Simulation summary

1. orthorhombic Co$_{2}$MoTa (Cmmm): DFT (PBEsol) density 12.56 g/cm³, mean distance to the nearest neighbour 2.624 Å, lattice constant a 5.348 Å, lattice constant b 7.248 Å, lattice constant c 2.693 Å, mean distance from the Co site to its 12 nearest neighbours 2.644 Å
2. rhombohedral BP (R-3m): B3PW91 computed band gap 1.93 eV [experiment: BP (F-43m): band gap = 2.0 eV (300 K)]
3. trigonal Ba$_{3}$Nb$_{2}$O$_{9}$Sr (P-3m1), +3% uniaxial strain along [11-20]: rev-vdW-DF2 computed band gap 2.89 eV
4. triclinic BeCdGeOS$_{3}$ (P1), +2% biaxial strain in the (010) plane: MACE-MPA-0 (machine-learned potential) energy relative to the unstrained cell 4.669 meV/atom, mean in-plane stress, positive in tension 1.913 GPa
5. cubic Mg$_{3}$Te$_{4}$Zn (P-43m), +4.5% biaxial strain in the (111) plane: r2SCAN+D3(BJ)-ATM static permittivity 8.7
6. orthorhombic AgBaCaIrN (Imma), +0.5% biaxial strain in the (001) plane: r2SCAN meta-GGA (remark: without LO-TO splitting) top optical phonon 822 cm⁻¹
7. orthorhombic GaIn$_{2}$Ni$_{3}$Ti$_{3}$ (Amm2): MACE-MPA-0 (machine-learned potential) transverse speed of sound in a polycrystal 2.393 km/s, elastic Debye temperature 321.6 K
8. rhombohedral AuLaSeTe (R-3m): SevenNet-l3i5 (machine-learned potential) energy of formation -1.20 eV per atom
9. triclinic As$_{3}$BiCdGe$_{2}$Mg (P1): DFT (PBEsol) density 5.564 g/cm³, mean distance to the nearest neighbour 2.522 Å, lattice constant a 6.001 Å, lattice constant b 6.200 Å, lattice constant c 7.102 Å, mean distance from As to its 4 nearest neighbours 2.544 Å
10. TlSiS3 (P-31m): DFT-LDA (remark: without LO-TO splitting) top optical phonon 532 cm⁻¹
11. tetragonal BInNbTi$_{2}$ (P4/mmm), on the lattice of HfTi2InB: DFT (PBEsol) density of states within about 0.2 eV of the Fermi level 0.797 states/eV per atom, Drude plasma energy (mean over directions) 2.757 eV, Drude plasma energy (in the basal plane) 2.517 eV, Drude plasma energy (along c) 3.182 eV, resistivity times mean free path, ρλ (mean over directions) 15.49 10⁻¹⁶ Ω m², resistivity times mean free path, ρλ (in the basal plane) 19.29 10⁻¹⁶ Ω m²
12. BaSrAuGa (R3m): PET-MAD-S 1.6 (machine-learned potential) lowest optical phonon at the zone centre (negative if imaginary) 56.50 cm⁻¹